Computed values

PBE+U gives Eu₂Mn₃O₅ in Immm, #71 a highest spin moment of any atom of 6.710 μB.
GGA-PBEsol gives layered Li₂MnO₃ a highest spin moment of any atom of 2.568 μB. When Li2MnO3 (C2/m) is measured, the ordered moment is 2.29 μB (monoclinic layered honeycomb, single crystal, for Mn, 10 K, single-crystal neutron diffraction).
r²SCAN+rVV10 gives CrVTe₄ in P6̄m2, #187 a highest spin moment of any atom of 2.702 μB.
r2SCAN meta-GGA predicts that KCo₃F₁₀ in Pma2, #28 has a highest spin moment of any atom of 3.190 μB.
r2SCAN meta-GGA gives Li3Co4SnO8 in C2/m a highest spin moment of any atom of 2.860 μB.
GGA-PBEsol gives chromium mononitride in I4/mmm, #139 (+2.4% (001) biaxial strain, out-of-plane dimension fixed) a highest spin moment of any atom of 2.203 μB. In experiments on unstrained CrN (NaCl type), the ordered moment is 2.4 μB (for Cr, low temperature, neutron diffraction).
MS2 predicts that NiMn₂SnO₆ in R3, #146 (ε_biax = +3% in the (0001) plane) has a highest spin moment of any atom of 4.162 μB.
GGA-PBE predicts that CuNiF₄ in Cmmm, #65 has a highest spin moment of any atom of 1.620 μB.
r2SCAN meta-GGA gives vanadium(III) oxyfluoride in R3̄m, #166 a highest spin moment of any atom of 1.938 μB.
GGA-PBE gives Hf₄NiSi in P4/mcc, #124 a highest spin moment of any atom of 0.000 μB.
GGA-PBE gives Bi₂FeAlO₆ in R3, #146 ([0001] axis strained uniaxially by +2%) a highest spin moment of any atom of 3.711 μB, an E(ε) − E(0) of 1.830 meV per atom and a σ (uniaxial, tension positive) of 2.736 GPa.
GGA-PBE predicts that Na₃Ca₃NiAs₄ in P6₃mc, #186 has a highest spin moment of any atom of 0.000 μB.
GGA-PBE predicts that NaMnO2 in C2/m (on the lattice of NaNiO2) (remark: doubtful: differences from other cells or methods may come from unequal k-meshes, smearings or other settings) has a highest spin moment of any atom of 3.164 μB. Measurements on unstrained NaMnO2 (C2/m) find an ordered moment of 2.92 μB (for Mn, neutron powder diffraction).
GGA-PBE gives an isolated sheet of manganese phosphorus trisulfide (remark: not the ground state) a highest spin moment of any atom of 4.079 μB.
r2SCAN meta-GGA predicts that NaLiMn₂F₇ in Imm2, #44 has a highest spin moment of any atom of 4.430 μB.
GGA-PBE gives Li₃SbNi₂O₆ in C2/m, #12 (ordered C2/m structure with 56% unlike-atom pairs) a highest spin moment of any atom of 1.536 μB and a ΔE relative to the C2/m ordered structure (67% unlike pairs) of 38.41 meV per atom. Measurements on Li3SbNi2O6 (C2/m) find an ordered moment of 1.62 μB (for Ni, low-temperature neutron powder diffraction).
PBE+U gives Rb₂CuNi₃F₁₂ in R3̄m, #166 a highest spin moment of any atom of 1.660 μB.
PBE+D3(BJ)+U predicts that LaCeBr₆ in P6̄, #174 has a highest spin moment of any atom of 0.991 μB.
r2SCAN meta-GGA gives KLi₄VO₅ in P1̄, #2 a highest spin moment of any atom of 0.000 μB.
PBE+U gives MgCo₃Ge₂O₈ in P3̄m1, #164 a highest spin moment of any atom of 2.710 μB.
PBE+U gives MgAgCoF₆ in P3̄1c, #163 a highest spin moment of any atom of 3.220 μB.
PBE+U gives Li₂CrF₆ in P4₂/mnm, #136 a highest spin moment of any atom of 1.972 μB.
r2SCAN meta-GGA gives Ca₅Fe₄NO₁₃ in Pm, #6 a highest spin moment of any atom of 4.000 μB.
GGA-PBE predicts that an isolated sheet of ordered VCl₁.₅Br₁.₅ (constrained to the Ti₂Cl₃Br₃ lattice) has a highest spin moment of any atom of 1.760 μB.
SCAN predicts that KLaRu₂O₆ in P4/mmm, #123 (+6.75% shear deformation between [100] and [001]) (remark: doubtful) has a highest spin moment of any atom of 0.001 μB.
GGA-PBEsol predicts that beta-ferrous sulphate ([001] axis strained uniaxially by +1%) has a highest spin moment of any atom of 3.595 μB, an E(ε) − E(0) of 0.222 meV per atom and a σ (uniaxial, tension positive) of 0.837 GPa. When unstrained FeSO4 (CrVO4 type, Cmcm) is measured, the ordered moment is 4.1 μB (for Fe).
revPBE predicts that rutile-type manganese difluoride has a highest spin moment of any atom of 4.440 μB. As measured, MnF2 (P42/mnm) has an ordered moment of 4.98 μB (rutile, for Mn, extrapolated to 0 K).
GGA-PBE gives VTaO4 in Cmc21 a highest spin moment of any atom of 1.822 μB.
GGA-PBEsol predicts that Mn2SnS4 in Cmmm (-2.4% biaxial strain in the (001) plane) has a highest spin moment of any atom of 4.001 μB, an E(ε) − E(0) of 8.160 meV per atom and an average in-plane stress (σ_xx + σ_yy)/2 (tensile > 0) of -2.827 GPa.
PBE+U predicts that Na4FeF7 in F-43m has a highest spin moment of any atom of 4.450 μB.
r2SCAN meta-GGA gives T-phase BFO (ε_biax = +1.6% in the (001) plane) a highest spin moment of any atom of 3.917 μB. Measurements on unstrained BiFeO3 (rhombohedrally distorted perovskite, R3c) find an ordered moment of 4.11 μB (single crystal, for Fe).
GGA-PBEsol gives CaMn₂Sb₂ in P3̄m1, #164 (ε_biax = -2.4% in the (0001) plane) a highest spin moment of any atom of 3.556 μB, an E(ε) − E(0) of 6.660 meV per atom and an average in-plane stress (σ_xx + σ_yy)/2 (tensile > 0) of -1.696 GPa. As measured, CaMn2Sb2 (P-3m1) has an ordered moment of 3.38 μB (for Mn, by neutron diffraction, on a powder, where another study found 2.8 μB).